Relaxed structures from a DFT study of cubic SrTiO3 (Pm-3m) with Mo on 3.7% of the Ti sites (6.2×10²⁰ cm⁻³); periodic array of neutral dopants, at the undoped r2SCAN lattice

They can include metastable forms, forms that only their symmetry keeps from distorting, and reference structures, such as a clean host or a free molecule. Many lattices were held, and may come from another functional.

A doped cell (1 Mo, 81 O, 27 Sr and 26 Ti atoms, net moment 2 μB), relaxed in r2SCAN on the undoped crystal's lattice:
135
Lattice="11.72 0 0 0 11.72 0 0 0 11.72" pbc="T T T"
Sr 7.813 0.004 0.004
Sr 7.813 3.903 0.004
O 1.953 5.851 0.003
Sr 3.915 7.813 -0.001
Sr 7.813 7.813 0.005
Sr 11.712 7.813 -0.001
O 1.953 9.775 0.003
Mo 1.953 1.953 1.953
O 3.951 1.953 1.953
Ti 5.866 1.953 1.953
O 7.813 1.953 1.953
Ti 9.761 1.953 1.953
O 11.675 1.953 1.953
O 1.953 3.911 1.953
O 5.873 3.916 1.953
O 9.754 3.916 1.953
Ti 1.953 5.876 1.953
O 3.908 5.863 1.953
Ti 5.862 5.861 1.953
O 7.813 5.875 1.953
Ti 9.765 5.861 1.953
O 11.719 5.863 1.953
O 1.953 7.813 1.953
O 5.858 7.813 1.953
O 9.769 7.813 1.953
Ti 1.953 9.751 1.953
O 3.908 9.764 1.953
Ti 5.862 9.766 1.953
O 7.813 9.751 1.953
Ti 9.765 9.766 1.953
O 11.719 9.764 1.953
O 1.953 11.716 1.953
O 5.873 11.71 1.953
O 9.754 11.71 1.953
Sr 7.813 0.004 3.903
O 1.953 1.953 3.911
O 5.873 1.953 3.916
O 9.754 1.953 3.916
Sr 3.936 3.923 3.923
Sr 7.813 3.903 3.903
Sr 11.691 3.923 3.923
O 1.953 5.851 3.904
O 5.859 5.861 3.911
O 9.768 5.861 3.911
Sr 3.915 7.813 3.907
Sr 7.813 7.813 3.902
Sr 11.712 7.813 3.907
O 1.953 9.775 3.904
O 5.859 9.766 3.911
O 9.768 9.766 3.911
Sr 3.936 11.704 3.923
Sr 11.691 11.704 3.923
O 1.953 0.003 5.851
Ti 1.953 1.953 5.876
O 3.908 1.953 5.863
Ti 5.862 1.953 5.861
O 7.813 1.953 5.875
Ti 9.765 1.953 5.861
O 11.719 1.953 5.863
O 1.953 3.904 5.851
O 5.859 3.911 5.861
O 9.768 3.911 5.861
O 0.001 5.86 5.86
Ti 1.953 5.859 5.859
O 3.906 5.86 5.86
Ti 5.864 5.862 5.862
O 7.813 5.862 5.862
Ti 9.763 5.862 5.862
O 1.953 7.813 5.855
O 5.86 7.813 5.862
O 9.767 7.813 5.862
O 0.001 9.766 5.86
Ti 1.953 9.767 5.859
O 3.906 9.766 5.86
Ti 5.864 9.765 5.862
O 7.813 9.765 5.862
Ti 9.763 9.765 5.862
O 5.859 11.716 5.861
O 9.768 11.716 5.861
Sr 3.915 -0.001 7.813
Sr 7.813 0.005 7.813
Sr 11.712 -0.001 7.813
O 1.953 1.953 7.813
O 5.858 1.953 7.813
O 9.769 1.953 7.813
Sr 3.915 3.907 7.813
Sr 7.813 3.902 7.813
Sr 11.712 3.907 7.813
O 1.953 5.855 7.813
O 5.86 5.862 7.813
O 9.767 5.862 7.813
Sr 0 7.813 7.813
Sr 3.907 7.813 7.813
Sr 7.813 7.813 7.813
O 1.953 9.772 7.813
O 5.86 9.764 7.813
O 9.767 9.764 7.813
O 1.953 0.003 9.775
Ti 1.953 1.953 9.751
O 3.908 1.953 9.764
Ti 5.862 1.953 9.766
O 7.813 1.953 9.751
Ti 9.765 1.953 9.766
O 11.719 1.953 9.764
O 1.953 3.904 9.775
O 5.859 3.911 9.766
O 9.768 3.911 9.766
O 0.001 5.86 9.766
Ti 1.953 5.859 9.767
O 3.906 5.86 9.766
Ti 5.864 5.862 9.765
O 7.813 5.862 9.765
Ti 9.763 5.862 9.765
O 1.953 7.813 9.772
O 5.86 7.813 9.764
O 9.767 7.813 9.764
O 0.001 9.766 9.766
Ti 1.953 9.767 9.767
O 3.906 9.766 9.766
Ti 5.864 9.765 9.765
O 7.813 9.765 9.765
Ti 9.763 9.765 9.765
O 5.859 11.716 9.766
O 9.768 11.716 9.766
O 1.953 1.953 11.716
O 5.873 1.953 11.71
O 9.754 1.953 11.71
Sr 3.936 3.923 11.704
Sr 11.691 3.923 11.704
O 5.859 5.861 11.716
O 9.768 5.861 11.716
O 5.859 9.766 11.716
O 9.768 9.766 11.716
Sr 3.936 11.704 11.704
Sr 11.691 11.704 11.704
